Calculated properties

DFT-HSE06 gives Sc$_2$InAlN$_4$ [#99] (+2.25% biaxial strain in the (001) plane) a calculated bandgap energy of 1.38 eV.
DFT (LDA) predicts that TiGaB [#187] (-0.5% biaxial strain in the (0001) plane) has a lowest ω$_{opt}$(Γ) (< 0 if imaginary) of 93.54 cm-1.
HISS predicts that Fr$_2$BaCl$_4$ [#139] (on the lattice of Fr2PbCl4) has a calculated bandgap energy of 6.41 eV.
DFT-PBEsol gives WTi$_5$ [#12] a lowest ω$_{opt}$(Γ) (< 0 if imaginary) of 57.87 cm-1.
WC predicts that ZrV3 [Fm-3m] has an average DOS within approximately ±0.2 eV of the Fermi level of 1.835 states/eV per atom and a mean magnitude of the group velocity on the Fermi surface of 3.291 10⁵ m/s.
HISS predicts that Y$_2$In$_2$Se [#12] has an average DOS within approximately ±0.4 eV of the Fermi level of 0.185 states/eV per atom.
DFT-PBEsol predicts that Mg$_2$Sc$_2$Cu [#139] (-1% uniaxial strain along [100]) (remark: without LO-TO splitting) has an ω$_{max}$(Γ) of 259 cm-1.
DFT-r2SCAN gives PdCd [Pnma] an average DOS within approximately ±0.2 eV of the Fermi level of 0.385 states/eV per atom.
rVV10 gives ZnAsS$_3$ [#12] (on the lattice of ZnPS3) (remark: without LO-TO splitting) an ω$_{max}$(Γ) of 403 cm-1.
r2SCAN+D3(BJ) gives ZnBeSe2 [I-42d] an average volume per atom of 19.4 Å³/atom.
DFT-PBEsol predicts that ZrV$_4$W [#216] (at 9 GPa) has an average DOS within approximately ±0.2 eV of the Fermi level of 1.357 states/eV per atom.
DFT-r2SCAN gives Na2CdGeTe2Se2 [C2] (remark: without LO-TO splitting) an ω$_{max}$(Γ) of 278 cm-1.
DFT-r2SCAN gives CsSiS$_3$ [#2] a lowest ω$_{opt}$(Γ) (< 0 if imaginary) of 52.17 cm-1.
DFT (LDA) gives infinite-layer SrCuO$_2$ (-1.6% biaxial strain in the (001) plane) a lowest ω$_{opt}$(Γ) (< 0 if imaginary) of 158.4 cm-1.
DFT-PBEsol gives GdAgO$_2$ [#166] (remark: without LO-TO splitting) an ω$_{max}$(Γ) of 599 cm-1.
HSEsol gives BaCdPt2Ga [I-4m2] a compression modulus of 90 GPa.
DFT-r2SCAN predicts that Cu$_3$S$_2$ [#155] has an E$_f$ of -0.23 eV atom⁻¹.
DFT-PBEsol gives Ga$_3$Al$_2$Sb$_5$ [#5] an average volume per atom of 28.8 Å³/atom.
PET-OMAD-S (machine-learned potential) predicts that BaCaZnAu$_2$ [#119] has a lowest ω$_{opt}$(Γ) (< 0 if imaginary) of 36.24 cm-1.
AM05 gives LiTiRhPb [#216] an average volume per atom of 15.7 Å³/atom.
AM05 gives ZnPt$_2$Si$_2$ [#12] an average DOS within approximately ±0.2 eV of the Fermi level of 0.284 states/eV per atom.
PET-OMat-S (machine-learned potential) predicts that Pd$_2$ZnAl [#123] has a VRH shear modulus G of 28.84 GPa, an isotropic Young's modulus in the Voigt–Reuss–Hill (VRH) scheme of 80.95 GPa, an elastic stiffness coefficient c$_{11}$ of 152.5 GPa, an elastic stiffness coefficient c$_{12}$ of 138.8 GPa, an elastic stiffness coefficient c$_{13}$ of 135.4 GPa and an elastic stiffness coefficient c$_{33}$ of 141.6 GPa.
DFT-PBEsol gives Zn2Si [Fm-3m] (+2% biaxial strain in the (001) plane, other dimensions held) an average DOS within approximately ±0.2 eV of the Fermi level of 0.223 states/eV per atom, a mean magnitude of the group velocity on the Fermi surface of 10.05 10⁵ m/s, an energy difference ΔE with respect to the unstrained lattice of 6.511 meV atom⁻¹ and a mean in-plane stress σ$_∥$ (positive = tensile) of 3.370 GPa.
DFT-PBEsol gives Mg$_3$ZnO$_4$ [#166] an average volume per atom of 9.4 Å³/atom.
HSE12 gives ScPdGa [#187] (remark: without LO-TO splitting) an ω$_{max}$(Γ) of 231 cm-1.
DFT-r2SCAN gives B2PSb [R3m] (+3% biaxial strain in the (0001) plane) a strain perpendicular to the (0001) plane of -0.664 %.
DFT-r2SCAN gives Mo$_2$Co$_3$Ag [#187] (on the lattice of Mo2Co3Ni) an average DOS within approximately ±0.2 eV of the Fermi level of 0.831 states/eV per atom, a spin polarization around the Fermi energy of -21.97 % and a highest spin moment of any atom of 1.508 μ_B.
SOGGA gives B1 scandium nitride an average volume per atom of 11.1 Å³/atom. As measured, it has a volume of 10.94 Å³/atom (diffraction).
MACE-MPA-0 (machine-learned potential) gives GaAl$_2$N$_3$ [#164] (-1% uniaxial strain along [11-20]) an average volume per atom of 8.8 Å³/atom.
HSEsol gives LaIrSiN [#129] an average volume per atom of 16.1 Å³/atom.
DFT-r2SCAN gives TaNbC$_2$ [#187] a length of lattice vector a of 3.700 Å, a length of lattice vector c of 4.421 Å, a crystallographic density D$_x$ of 9.438 g/cm³ and a ⟨d$_{NN}$⟩ of 2.136 Å.
DFT-HSE06 predicts that HfIn2 [P4/mmm] has an elastic stiffness coefficient c$_{13}$ of 62.54 GPa, an elastic stiffness coefficient c$_{33}$ of 158.3 GPa, an elastic stiffness coefficient c$_{44}$ of 19.52 GPa, a ν (Hill average) of 0.342, a speed of sound (longitudinal, polycrystalline) of 3.384 km/s and a shear sound speed (polycrystalline) of 1.659 km/s.